Computed values

cubic SiO2 (Fd-3m, #227), +1% biaxial strain in the (111) plane, other dimensions held by PBE0@PBE → calculated band gap 7.9 eV [measured: unstrained SiO2 (amorphous, fused silica): band gap 8.9 eV]
AlN (Fm-3m) by r2SCAN meta-GGA → calculated band gap 5.6 eV [measured: AlN (adamantine, P63mc): band gap 6.2 eV (300 K)]
hexagonal NaLiS2 (P63/mmc, #194), +3% biaxial strain in the (0001) plane by GW (G0W0 from PBE) → calculated band gap 2.8 eV
YNbN2S (P-6m2), -0.5% uniaxial strain along [0001] by PBE0@PBE → calculated band gap 1.8 eV
tetragonal PtFe5 (P4/mmm, #123) by DFT (PBE) → calculated band gap 0.0 eV
WMoS2Te2 (P-6m2), +1.5% biaxial strain in the (0001) plane by DFT (PBEsol) → calculated band gap 0.0 eV
As2OSe2 (P4/nmm) by PBE+D3(BJ) → calculated band gap 0.0 eV
orthorhombic Cd2Ge2SSeTe2 (Pmm2, #25) by DFT (PBEsol) → calculated band gap 0.0 eV
orthorhombic Cd4SeTe3 (Pmm2, #25) by r2SCAN meta-GGA → calculated band gap 1.0 eV
hexagonal WMoTe4 (P-6m2, #187), +3% biaxial strain in the (0001) plane, other dimensions held by DFT-LDA → calculated band gap 0.5 eV
rutile MgF2 by DFT-LDA → calculated band gap 6.8 eV [measured: band gap 12.2 eV]
cubic Zr3TiO8 (Pm-3m, #221) by r²SCAN+D3(BJ) → calculated band gap 2.1 eV
rock-salt BaTe (Fm-3m) by PBEsol+U → calculated band gap 1.5 eV
monoclinic SnGeSi2O8 (C2, #5) by HSE06@PBE → calculated band gap 5.3 eV
PbSn4Te5 (I4/mmm), +1% biaxial strain in the (100) plane by rSCAN → calculated band gap 0.2 eV
In4Te2SeS (P3m1), -1% biaxial strain in the (0001) plane by HSE06 hybrid DFT → calculated band gap 0.7 eV
tetragonal In2Ga2Al3P7 (I-4m2, #119), -3% uniaxial strain along [001] by r2SCAN meta-GGA → calculated band gap 1.6 eV
IrAgCd4Al2 (R3m), at 5 GPa by DFT (PBE) → calculated band gap 0.0 eV
trigonal InAlN2 (P3m1, #156) by WC → calculated band gap 0.3 eV [measured: Al0.5In0.5N (alloy, wurtzite, P63mc): optical gap 2.56 eV (film, sputtered on sapphire, degenerate n-type 10^20-10^21 cm-3, Burstein-Moss shifted)]
tetragonal NaMn2InSe4 (I-42m, #121) by HSE06 hybrid DFT → calculated band gap 2.7 eV
trigonal VTiSSe3 (P3m1, #156) by rev-vdW-DF2 → calculated band gap 0.0 eV
rock-salt CsF (Fm-3m, #225), at 3 GPa by r2SCAN meta-GGA → calculated band gap 6.1 eV [measured: CsF (Fm-3m) at ambient pressure: band gap 9.9 eV]
trigonal CaCd2P2 (P-3m1, #164) by GW (G0W0 from PBE) → calculated band gap 1.4 eV [measured: band gap 1.58 eV (powder, photoluminescence)]
monoclinic SiSn (Cm, #8), -1.5% biaxial strain in the (001) plane by DFT (PBEsol) → calculated band gap 0.0 eV
MoTi3Si4 (Pmmm) by WC → calculated band gap 0.0 eV
rhombohedral Mo2S3Se (R3m, #160) by PBE+D3(BJ) → calculated band gap 0.7 eV [measured: Mo2S3Se (alloy, P63/mmc): optical gap 1.79 eV (1 layer, photoluminescence)]
trigonal MoSSe (P-3m1, #164) by PBE0@PBE → calculated band gap 1.7 eV [measured: MoSSe (P3m1): optical gap 1.78 eV (film, 1 layer, 0 K, photoluminescence of the neutral exciton)]
In6AlN2As5 (Cm) by r2SCAN meta-GGA → calculated band gap 0.0 eV
trigonal Ni2HgSn (P-3m1, #164) by DFT (PBE) → calculated band gap 0.0 eV
rhombohedral AlGaO3 (R-3, #148), +1.5% biaxial strain in the (0001) plane by HSE06@PBE → calculated band gap 5.5 eV [measured: AlGaO3 (alloy, R-3c): band gap 6.45 eV (film, XPS energy-loss onset)]
rhombohedral TlInV2O6 (R-3, #148), R-3 order with 100% unlike pairs by optB86b-vdW → calculated band gap 1.2 eV
trigonal Pb3Se2Te (P-3m1, #164), -0.75% biaxial strain in the (0001) plane by PW91 → calculated band gap 0.4 eV